First-principles data

Cd₂HgZnTe₄ in P4̄m2
functional: GGA-PBEsol
mean electron mass: 0.03 electron masses

ilmenite-type calcium stannate, (0001) in-plane biaxial strain of +2%
functional: DD-RSH-CAM
calculated smallest direct gap: 6.179 eV

RbLiCdO₂ in C2/m, +3% biaxial strain in (001), no Poisson relaxation
functional: r²SCAN
mean distance to the nearest neighbour: 2.255 Å
shortest distance from Li to its first shell of neighbours: 2.043 Å
longest distance from Li to its first shell of neighbours: 2.104 Å

GaSiCN in P3m1
functional: PET-OMAD-S (machine-learned potential)
bulk modulus: 199 GPa

CsHgBiBr₃Cl₃ in P1
functional: GGA-PBEsol
remark: doubtful: it relaxed to a cell whose proportions differ from the given one's by over 8%
energy of formation: -1.11 eV per atom

K₂Au₂SeS in Pmc2₁
functional: PET-MAD-S 1.6 (machine-learned potential)
shear modulus (Hill average): 4.83 GPa
Young's modulus (Hill average): 12.84 GPa
highest zone-centre vibration of the computed cell: 323.7 cm⁻¹
energy of mixing from KAuS and KAuSe in the Pnma structure: 1.037 meV/atom
Poisson's ratio (Hill average): 0.328
longitudinal speed of sound in a polycrystal: 1.940 km/s

herzenbergite (tin monosulfide), 4.5 GPa
functional: r2SCAN50
calculated smallest direct gap: 2.918 eV
observed: SnS (Pnma) at ambient pressure: smallest direct gap 1.23 eV (20 K, photoreflectance)

HfCo₃Al₂ in P4/mmm
functional: HSE
calculated band gap: 0.00 eV